compound  symmetry  case  lab value  theory  remark  result
TaMo2B6  P6/mmm  -  -  PET-OMAD-S (machine-learned potential)  -  shear modulus (VRH average) 170.5 GPa; modulus of elasticity (Hill average) 423.0 GPa; second-order elastic constant C11 556.6 GPa; second-order elastic constant C12 120.2 GPa; second-order elastic constant C13 193.1 GPa; second-order elastic constant C33 350.2 GPa
trigonal Al4Se3S  P3m1  (0001) plane strained biaxially by +3%, remaining dimensions unchanged  -  PBE+D3(BJ)  -  E_strain 15.18 meV per atom; average in-plane stress (tensile positive) 3.281 GPa
hexagonal copper indium oxide (CuInO2)  P63/mmc  -  CuInO2 (R-3m): volume = 13.60 Å³/atom (diffraction)  revPBE  -  average volume per atom 14.8 Å³/atom
GeHfO4  F-43m  -  -  PBEsol  -  shear modulus (VRH average) 17.95 GPa; modulus of elasticity (Hill average) 50.87 GPa; second-order elastic constant C11 117.6 GPa; second-order elastic constant C12 94.37 GPa; second-order elastic constant C44 24.01 GPa; polycrystalline Poisson's ratio ν (Hill average) 0.417
pyrochlore Y2Mn2O7  -  (110) in-plane biaxial strain of +1%  -  SevenNet-0 (machine-learned potential)  -  E_strain 2.326 meV per atom; average in-plane stress (tensile positive) 3.184 GPa
tetragonal Cu2CrSnS4  I-42m  -  -  r2SCAN  -  mean density of states in a window of roughly ±0.2 eV centred on EF 0.313 states/eV per atom; spin polarization near the Fermi level 99.83 %; maximum spin magnetic moment on a single atom 3.405 Bohr magnetons
orthorhombic Hf3GeO8  Cmmm  -  -  PBEsol  -  average volume per atom 11.7 Å³/atom
BN  P63/mmc  started as NiAs type  BN (hexagonal, P63/mmc): formation enthalpy = -254.4 kJ/mol (298 K)  PET-OMat-S (machine-learned potential)  doubtful: it includes the strain energy of another functional's geometry  formation energy 0.54 eV atom⁻¹
orthorhombic nickel titanium (TiNi)  Pmma  under an applied pressure of 9 GPa  -  PBEsol  -  mean density of states in a window of roughly ±0.2 eV centred on EF 1.000 states/eV per atom; average band velocity magnitude at EF 2.841 10⁵ m/s; enthalpy per atom referenced to the CsCl-type polymorph -39.81 meV per atom
tetragonal Ba2SnTiO6  P4/mmm  (001) plane strained biaxially by +4.5%, remaining dimensions unchanged  -  LDA  -  calculated min. direct gap 1.696 eV
AgBP2S6  -  nanosheet  -  PBE  -  wavenumber of the lowest-lying optical phonon at the Brillouin zone centre (negative if imaginary) 39.21 cm^-1
trigonal selenium (Se)  P3121  -  hole mass = 1.4 m_e (trigonal, density-of-states)  LDA  -  directional harmonic mean hole mass ⟨1/mh*⟩⁻¹ 0.223 m₀
orthorhombic Sr2GdAu2  Pnnm  -  -  PBE+U  -  magnetic moment per atom 0.00 Bohr magnetons per atom
orthorhombic LiYAgP2  Pmmm  -  -  vdW-DF-cx  without LO-TO splitting  highest optical phonon frequency at Γ 457 cm^-1
Al4TeSeS2  -  sheet  -  PBE+D3(BJ)  -  calculated min. direct gap 1.629 eV
cubic Laves phase LaIr2  -  (001) in-plane biaxial strain of -1.5%  -  PBE  -  calculated density 15.21 g cm⁻³; average nearest-neighbor distance ⟨dNN⟩ 2.852 angstrom; minimum first-shell distance around Ir 2.694 angstrom; longest Ir bond length in the first coordination shell 2.739 angstrom; strain perpendicular to the (001) plane 1.775 %
orthorhombic Ti2NF2Cl  Pmmm  -3% strain along the [010] axis, no transverse cell relaxation  -  PBE  -  mean density of states in a window of roughly ±0.2 eV centred on EF 0.450 states/eV per atom
GeSi3O8  C2  -  -  SevenNet-0+D3(BJ) (machine-learned potential)  -  average volume per atom 14.0 Å³/atom
rhombohedral Y2PbSnO6  R-3  -  -  HSEsol  -  calculated E_gap 4.32 eV
orthorhombic W2GeSi3  Amm2  -  -  PBEsol  -  lattice parameter a 4.567 angstrom; length of lattice vector b 4.571 angstrom; c 7.910 angstrom; calculated density 10.55 g cm⁻³; average nearest-neighbor distance ⟨dNN⟩ 2.608 angstrom; minimum first-shell distance around W 2.608 angstrom
Ba2FeSnO6  P4/mmm  -  -  PBE  -  maximum spin magnetic moment on a single atom 3.057 Bohr magnetons
Ba2YCu3O8  P4/mmm  -  -  MACE-MPA-0 (machine-learned potential)  -  average volume per atom 12.9 Å³/atom
orthorhombic NiCoPt2  Cmmm  (010) in-plane biaxial strain of -2%  -  PBEsol  -  mean density of states in a window of roughly ±0.2 eV centred on EF 1.241 states/eV per atom; average band velocity magnitude at EF 3.082 10⁵ m/s; spin polarization near the Fermi level -57.87 %; maximum spin magnetic moment on a single atom 1.806 Bohr magnetons; E_strain 12.10 meV per atom; average in-plane stress (tensile positive) -7.901 GPa
NbVC  P3m1  -  -  r2SCAN  -  average volume per atom 12.5 Å³/atom
rhombohedral NaTiNCl  R3m  -  -  PBEsol  -  average band velocity magnitude at EF 1.525 10⁵ m/s; maximum spin magnetic moment on a single atom 0.570 Bohr magnetons
titania-II  Pbcn  +2% uniaxial deformation along [010]  -  PET-MAD-S 1.6 (machine-learned potential)  -  E_strain 2.313 meV per atom; stress along the uniaxial loading direction (positive for tension) 3.730 GPa
orthorhombic GaAlNP  Pmm2  (010) in-plane biaxial strain of +1%  -  LDA  -  calculated E_gap 0.00 eV
trigonal NbZr2Al3N6  P3m1  -  -  HSE06  -  calculated E_gap 0.00 eV
Fe2Co5Pt3  P3m1  -  -  WC  doubtful: it includes the strain energy of another functional's geometry  formation energy 0.11 eV atom⁻¹
rhombohedral Ge5SiN8  R-3m  (0001) in-plane biaxial strain of +3%  -  PBE  doubtful  E_strain 28.71 meV per atom
tetragonal Ba2CoNiTe4  P4mm  -  -  PBEsol  -  mean density of states in a window of roughly ±0.2 eV centred on EF 0.621 states/eV per atom; maximum spin magnetic moment on a single atom 0.000 Bohr magnetons
beta-silicon nitride  -  P63/m starting geometry  Si3N4 (c (cubic), Fd-3m): band gap = 4.8 eV  HSE06@PBE  -  calculated E_gap 5.75 eV